Calculated properties

With PW91, we obtain for FeCo3PtNi3 (P4mm) (+2% uniaxial strain along [001]) a DOS within ~0.2 eV of EF of 1.045 states/eV per atom, a DOS spin polarization near EF of -65.42 % and a maximum local spin moment of 2.772 Bohr magnetons.

With PBE, we obtain for AgMgN (P63/mmc) (remark: doubtful) a DOS within ~0.2 eV of EF of 0.169 states/eV per atom.

With rSCAN, we obtain for trigonal ordered Sn0.25Si0.25Ge0.5 (#156) ((0001)-plane biaxial strain: +2%) a DOS within ~0.2 eV of EF of 0.049 states/eV per atom.

Calculations on tetragonal BaYMn2O5 (#123) (+2.4% [001] uniaxial strain) with r2SCAN (remark: not the ground state) yield a DOS within ~0.2 eV of EF of 0.146 states/eV per atom, a DOS spin polarization near EF of 43.40 % and a maximum local spin moment of 3.957 Bohr magnetons. In experiments on unstrained BaYMn2O5 (P4/nmm), the ordered moment is 3.91 μB (for Mn, powder neutron diffraction).

With rSCAN, we obtain for hexagonal molybdenum monophosphide a DOS within ~0.2 eV of EF of 0.381 states/eV per atom and an avg. Fermi velocity vF of 6.279 10⁵ m/s.

Calculations on rhombohedral Hg4Sb (#166) (external pressure of 4.5 GPa) with PBE+D3(BJ) yield a DOS within ~0.2 eV of EF of 0.357 states/eV per atom.

With PBE, we obtain for cubic Sr2ZnReO6 (#225) a DOS within ~0.2 eV of EF of 0.414 states/eV per atom, a DOS spin polarization near EF of 91.32 % and a maximum local spin moment of 0.750 Bohr magnetons.

With SCAN, we obtain for body-centered cubic columbium a DOS within ~0.2 eV of EF of 1.487 states/eV per atom, an avg. Fermi velocity vF of 5.730 10⁵ m/s, an intraband plasma frequency ωp (isotropic average) of 9.233 eV and a ρ × λ (directional average) of 3.968 10⁻¹⁶ Ω m². Experimentally, Nb (Im-3m) has a plasma energy of 7.91 eV (from infrared Drude fit, optical) and a product of resistivity and mean free path of 3.7 10⁻¹⁶ Ω m² (the empirical constant of Goodman and Kuhn).

Calculations on orthorhombic Pt3Ge2 (#63) (-1.2% [010] uniaxial strain) with PBE yield a DOS within ~0.2 eV of EF of 0.395 states/eV per atom.

With revTPSS, we obtain for NbMoAs2 (Pmm2) a DOS within ~0.2 eV of EF of 0.420 states/eV per atom and an avg. Fermi velocity vF of 4.075 10⁵ m/s.

Calculations on orthorhombic PtNiGe (#38) with r2SCAN yield a DOS within ~0.2 eV of EF of 0.259 states/eV per atom.

Calculations on rhombohedral ordered Cd0.5Zn0.5Se0.5Te0.5 (#160) with PBEsol yield a DOS within ~0.2 eV of EF of 0.317 states/eV per atom and an avg. Fermi velocity vF of 5.478 10⁵ m/s.

With PBEsol, we obtain for orthorhombic FeB (iron monoboride) (#62) (-4.5% [100] uniaxial strain) a DOS within ~0.2 eV of EF of 0.778 states/eV per atom, a DOS spin polarization near EF of -83.24 %, a maximum local spin moment of 1.073 Bohr magnetons and an energy relative to the unstrained structure of 7.870 meV atom⁻¹. In the lab, unstrained FeB (Pnma) shows an ordered moment of 1.1 μB (for Fe, 4 K, magnetisation).

With PBEsol+U, we obtain for monoclinic BaFe2P2I2 (#12) (at the lattice parameters of BaFe2P2Br2) a DOS within ~0.2 eV of EF of 0.285 states/eV per atom, a DOS spin polarization near EF of 39.08 % and a maximum local spin moment of 2.305 Bohr magnetons.

Calculations on Zr6BiSb (P-6m2) (on the lattice of Ti6BiSb) with rSCAN yield a DOS within ~0.2 eV of EF of 0.797 states/eV per atom.

With PBEsol, we obtain for tetragonal CuInO2 (copper indium oxide) (#99) a DOS within ~0.2 eV of EF of 0.356 states/eV per atom and an avg. Fermi velocity vF of 4.993 10⁵ m/s.

With r2SCAN, we obtain for hexagonal CdPbSi (#194) (remark: doubtful) a DOS within ~0.2 eV of EF of 0.441 states/eV per atom.

With PW91, we obtain for hexagonal SiC (carborundum) (#194) a DOS within ~0.2 eV of EF of 0.125 states/eV per atom and a total energy with respect to the P3m1 structure of 828.9 meV atom⁻¹.

With r2SCAN, we obtain for Sn2GeSi (Pmm2) (+2% biaxial strain in the (001) plane, other dimensions held) (remark: doubtful) a DOS within ~0.2 eV of EF of 0.035 states/eV per atom.

Calculations on Ge3Si2C (Imm2) (+3% uniaxial strain along [001]) with LDA yield a DOS within ~0.2 eV of EF of 0.080 states/eV per atom, an energy relative to the unstrained structure of 6.321 meV atom⁻¹ and a σ_uniaxial (tensile > 0) of 3.965 GPa.

Calculations on tetragonal WSi2 (I4/mmm) (-0.75% uniaxial strain along [100]) with WC yield a DOS within ~0.2 eV of EF of 0.088 states/eV per atom, an energy relative to the unstrained structure of 0.949 meV atom⁻¹ and a σ_uniaxial (tensile > 0) of -2.945 GPa.

With LDA, we obtain for NiVS4 (P-6m2) a DOS within ~0.2 eV of EF of 0.638 states/eV per atom and a maximum local spin moment of 0.000 Bohr magnetons.

Calculations on an atomically thin sheet of CoBi2Te4 with PBE yield a DOS within ~0.2 eV of EF of 0.384 states/eV per atom, a DOS spin polarization near EF of 82.05 % and a maximum local spin moment of 0.808 Bohr magnetons.

With PBEsol+SOC, we obtain for α-Sn (Fd-3m) (-1.5% biaxial strain in the (001) plane) a DOS within ~0.2 eV of EF of 0.078 states/eV per atom.

With LDA, we obtain for hexagonal WReS4 (#187) a DOS within ~0.2 eV of EF of 0.586 states/eV per atom.

With LDA, we obtain for trigonal CdGeN2 (cadmium germanium nitride) (#156) a DOS within ~0.2 eV of EF of 0.130 states/eV per atom.

With PBE, we obtain for Fe2CoNi (P4/mmm) a DOS within ~0.2 eV of EF of 1.221 states/eV per atom, a DOS spin polarization near EF of -75.41 %, a maximum local spin moment of 2.760 Bohr magnetons, an intraband plasma frequency ωp (isotropic average) of 6.047 eV, a Drude plasma frequency for light polarized in the basal plane of 6.077 eV and a free-carrier plasma energy in the c direction of 5.987 eV.

With PBE+D4, we obtain for hexagonal AgZn3 (#187) ((0001)-plane biaxial strain: +1.2%) (remark: doubtful) a DOS within ~0.2 eV of EF of 0.214 states/eV per atom, an avg. Fermi velocity vF of 11.98 10⁵ m/s and an energy relative to the unstrained structure of 2.160 meV atom⁻¹.

Calculations on Ti2Sn (P63/mmc) (at 10 GPa) with revPBE (remark: doubtful) yield a DOS within ~0.2 eV of EF of 0.454 states/eV per atom.

With AM05, we obtain for tetragonal Fe2Co3Ag3 (#99) (+2.4% [100] uniaxial strain) a DOS within ~0.2 eV of EF of 0.807 states/eV per atom and a maximum local spin moment of 2.951 Bohr magnetons.

Calculations on FeB-type titanium monoboride (+1.6% equibiaxial strain in (001), other strain components zero) with AM05 yield a DOS within ~0.2 eV of EF of 0.512 states/eV per atom.

Calculations on Cd3Ti (Fm-3m) (at 8 GPa) with PBE (remark: doubtful) yield a DOS within ~0.2 eV of EF of 0.703 states/eV per atom.